A Ca atom occupying a La lattice site in trigonal SrLaCu₂Sb₂ in #164 (1/4 substitution) was studied in HSE12, where its density of states within about 0.4 eV of the Fermi level equals 0.281 states/eV per atom.
Within MACE-MPA-0 (machine-learned potential), the (010) surface plane of monoclinic YHOSe in #11 (film thickness 13.8 Å) is found to have a surface energy of 0.61 J/m2.
Within HSE06 hybrid DFT, the (112̄0) surface plane of rhombohedral KMg₂Cd₂As₃ in #166 (film thickness 6.6 Å) is found to have a mean distance to the nearest neighbour of 2.704 Å, a distance between the film's outermost nuclei of 5.026 Å and a shortest distance between two atoms of 2.533 Å.
Within DFT-LDA, trigonal Sc₁₉NbGe₁₂ in #149 (remark: doubtful: the average over energy may be far from the value at the Fermi level itself, and can even change the other way) is found to have a density of states within about 0.4 eV of the Fermi level of 0.734 states/eV per atom.
monoclinic Ba₂ZnAs₂ in #15 was studied in HSE06 hybrid DFT, where its computed widest gap near the Fermi level equals 1.170 eV and its computed gap between filled and empty levels equals 1.170 eV.
Within PBEsol+DMFT, a Ge atom occupying a Si lattice site (next to 3 Co and 1 Ni) in rhombohedral Hf₂CoNiSi₂ in #160 (1/8 substitution) is found to have a largest lasting moment of a d shell in the paramagnet of 0.332 μB and a largest instantaneous moment of a d shell of 1.393 μB.
Within HSE06 hybrid DFT, In5GaAs5Sb in Cm is found to have a computed widest gap near the Fermi level of 0.391 eV and a computed gap between filled and empty levels of 0.391 eV.
Neutral interstitial O in tetragonal TaNi₁₄Zn in #123 (relative to the pure elements, supercell of 32 atoms) was studied in r2SCAN meta-GGA, where its formation energy equals -0.05 eV.
A neutral Ag monovacancy (next to 8 Ag and 4 Al) in tetragonal ordered Ag₃In₀.₅Al₀.₅ in #123 (32-site supercell) was studied in HSEsol, where its density of states within about 0.4 eV of the Fermi level equals 0.281 states/eV per atom.
Within r2SCAN meta-GGA, chalcopyrite CdSiP₂ is found to have a volume of 21.2 Å³/atom.
Within HSE06 hybrid DFT, spinel CdAl₂O₄ is found to have a formation energy of -2.57 eV/atom. In experiments on it, the formation enthalpy is -1917 kJ/mol (298 K, Kubaschewski's thermochemical tables).
The (112̄0) surface plane of hexagonal BaPdP in #187 (film thickness 10.4 Å) was studied in sX-LDA, where its work function equals 3.25 eV.
The (101) surface plane of tetragonal Y₃Ge₂ in #127 (film thickness 7.3 Å) was studied in GGA-PBEsol, where its surface energy equals 1.50 J/m2.
The (110) surface plane of monoclinic Pd₂Au₃Sn₂ in #12 (film thickness 9.8 Å) was studied in GGA-PBEsol, where its density of states within about 0.2 eV of the Fermi level equals 0.447 states/eV per atom.
HfNb2Sb in Cmcm was studied in r2SCAN+SOC (remark: doubtful: it includes the strain energy of another functional's geometry), where its formation energy equals -0.34 eV/atom.
A neutral N monovacancy (site 1 of 3) in hexagonal Nb₄VN₅ in #187 (relative to the pure elements, supercell of 40 atoms) was studied in r2SCAN meta-GGA, where its formation energy equals 4.68 eV.